DFT results

crystal; symmetry; case; measured; functional; remark; result
Mg4Ge2SnSiN8; P1; +2.25% shear strain between [001] and [100]; -; DFT (PBE); -; "mean distance to the nearest neighbour 1.904 Å; shortest distance from N to its first shell of neighbours 1.769 Å; longest distance from N to its first shell of neighbours 2.173 Å"
CuSbCl4; C2/m; -; -; PET-OMat-S+D3(BJ) (machine-learned potential); -; volume 25 Å³/atom
Ge3N4; I-43d; -; Ge3N4 (γ, spinel, Fd-3m): bulk modulus = 295 GPa (equation of state); SevenNet-l3i5 (machine-learned potential); -; bulk modulus 182 GPa
CoB; Pnma; -; volume = 7.86 Å³/atom (diffraction); DFT (PBEsol); -; volume 8 Å³/atom
MgCdW2O8; P2; +3.6% uniaxial strain along [001], other dimensions held; -; DFT (PBE); -; "energy relative to the unstrained cell 10.71 meV/atom; uniaxial stress, positive in tension 7.969 GPa"
LaPt5; P6/mmm; -; -; DFT (PBE); doubtful; density of states within about 0.2 eV of the Fermi level 0.631 states/eV per atom
SnWO5; Pm; -1.2% uniaxial strain along [100]; -; DFT (PBEsol); -; "lattice constant a 3.749 Å; lattice constant b 3.777 Å; lattice constant c 6.740 Å; density 6.708 g/cm³; mean distance to the nearest neighbour 1.899 Å; shortest distance from Sn to its first shell of neighbours 1.958 Å"
TiMo2ReS8; P3m1; +1% biaxial strain in the (0001) plane; -; PBE+D3(BJ); -; "lattice constant a 3.227 Å; lattice constant c 23.57 Å; density 5.332 g/cm³; mean distance to the nearest neighbour 2.406 Å; shortest distance from Re to its first shell of neighbours 2.385 Å; longest distance from Re to its first shell of neighbours 2.396 Å"